DFT results

## cubic Ba<sub>4</sub>Au (Pm-3m)
r²SCAN results
mass density: 4.374 g/cm^3
mean nearest-neighbour distance: 3.556 Å
a-axis length: 6.568 Å
average of the 6 shortest interatomic distances from the Au site: 3.284 Å

## gamma′-Ni<sub>3</sub>Al (Pm-3m)
OFR2 results
atomic volume: 11 Å³ per atom

## trigonal LaAl<sub>2</sub>LuO<sub>6</sub> (P3m1)
GGA-PBEsol results
atomic volume: 12 Å³ per atom

## trigonal SnGeSi<sub>4</sub> (P3m1), uniaxial strain ε = +0.8% along [0001]
DFT-LDA results
atomic volume: 22 Å³ per atom

## monoclinic In<sub>4</sub>BAs<sub>2</sub>PSb<sub>2</sub> (Cm), biaxial ε<sub>∥</sub> = -0.8%, (001) plane
GGA-PBEsol results
remark: without LO-TO splitting
top zone-centre optical mode: 577 cm⁻¹

## BiAsSe3 (R3m)
r²SCAN+D3(BJ) results
atomic volume: 26 Å³ per atom

## rhombohedral ordered Ga<sub>0.5</sub>Al<sub>0.5</sub>N (R3m)
DD-r²SCANH results
calculated electronic band gap: 4.6 eV

## tetragonal Zr<sub>2</sub>Ti<sub>3</sub>MoC<sub>6</sub> (P4/mmm)
PET-MAD-S 1.6 (machine-learned potential) results
remark: without LO-TO splitting
top zone-centre optical mode: 660 cm⁻¹

## rhombohedral ordered Cd<sub>0.2</sub>Hg<sub>0.4</sub>Zn<sub>0.4</sub>Se (R3m), biaxial ε<sub>∥</sub> = +3.6%, (0001) plane
HISS+SOC results
atomic volume: 27 Å³ per atom

## rhombohedral LaFe<sub>2</sub>Al (R-3m)
PET-OMat-S (machine-learned potential) results
atomic volume: 19 Å³ per atom

## rhombohedral NaTaN<sub>2</sub> (R-3m), under 5 GPa pressure
r²SCAN results
a-axis length: 3.102 Å
lattice constant c: 16.56 Å
mass density: 8.375 g/cm^3
mean nearest-neighbour distance: 2.185 Å
min. Ta–1NN distance: 2.098 Å
d<sub>max</sub> from Ta to its first coordination shell: 2.098 Å
measured: NaTaN2 (R-3m) at ambient pressure: a = 3.139, c = 16.925 Å

## tetragonal Sr<sub>3</sub>PbTe<sub>4</sub> (P4/mmm)
r²SCAN results
electron band mass: 0.18 m_e

## orthorhombic AlBAsSb (Pmm2), uniaxial strain ε = +1.5% along [001]
HSE results
calculated electronic band gap: 0.0 eV

## monoclinic CuZr<sub>2</sub> (C2/m)
HSE results
atomic volume: 20 Å³ per atom
measured: CuZr2 (I4/mmm): volume 19.33 Å³/atom (diffraction)

## cubic NbCo<sub>2</sub>Zn (Fm-3m), biaxial ε<sub>∥</sub> = -1.2%, (001) plane
DFT-LDA results
remark: doubtful
atomic volume: 12 Å³ per atom

## orthorhombic TaTi<sub>2</sub>Mo<sub>9</sub> (Immm)
GGA-PBEsol results
density of states N(E) averaged over approximately E<sub>F</sub> ± 0.4 eV: 0.617 states/eV per atom
polycrystalline shear modulus in the Voigt-Reuss-Hill approximation: 99.62 GPa
isotropic Young's modulus in the Voigt–Reuss–Hill (VRH) scheme: 263.1 GPa
highest Γ-point phonon frequency of the simulation cell: 294.5 cm⁻¹
energy of mixing ΔE<sub>mix</sub> (reference states: TiMo<sub>3</sub> and TaMo<sub>3</sub>, both in space group Immm): -2.288 meV/atom
Poisson's ratio (Voigt–Reuss–Hill average): 0.321

## B19 VPt (Pmma), +1.6% uniaxial strain along [010], other dimensions held
MACE-MPA-0 (machine-learned potential) results
lowest optical-branch frequency at the BZ center (negative for an imaginary mode): 74.02 cm⁻¹

## KNaS (P4/nmm)
vdW-DF results
atomic volume: 27 Å³ per atom

## hexagonal TiB<sub>2</sub>
PBEsol+DMFT results
max. long-lived d moment (PM state): 0.052 μB
largest instantaneous d-shell moment m<sub>inst</sub>: 1.552 μB
mass enhancement factor: 1.085

## monoclinic ordered Sc<sub>0.25</sub>Al<sub>0.75</sub>N (Pm), biaxial ε<sub>∥</sub> = +1%, (100) plane
r²SCAN results
calculated direct gap E<sub>g</sub>,dir: 4.160 eV

## TiWC (Pmn21)
r²SCAN results
mass density: 10.81 g/cm^3
mean nearest-neighbour distance: 2.096 Å
a-axis length: 2.961 Å
cell parameter along the b axis: 5.327 Å
lattice constant c: 4.745 Å
average of the 3 shortest interatomic distances from the W site: 2.122 Å

## tetragonal Si<sub>5</sub>C<sub>3</sub>Ge<sub>2</sub> (I-4m2), biaxial ε<sub>∥</sub> = -0.8%, (001) plane
r²SCAN-L results
density of states N(E) averaged over approximately E<sub>F</sub> ± 0.2 eV: 0.159 states/eV per atom
mean biaxial stress (tension positive): -1.487 GPa

## tetragonal ordered CsMgP<sub>0.5</sub>Sb<sub>0.5</sub> (P4mm)
r²SCAN results
electron band mass: 0.38 m_e

## orthorhombic ordered RbLiTe<sub>0.5</sub>Se<sub>0.5</sub> (Imma), uniaxial strain ε = -1% along [001]
GGA-PBEsol results
lowest optical-branch frequency at the BZ center (negative for an imaginary mode): 54.88 cm⁻¹
average high-frequency dielectric constant: 4.421
static refractive index n(0) averaged over directions: 2.103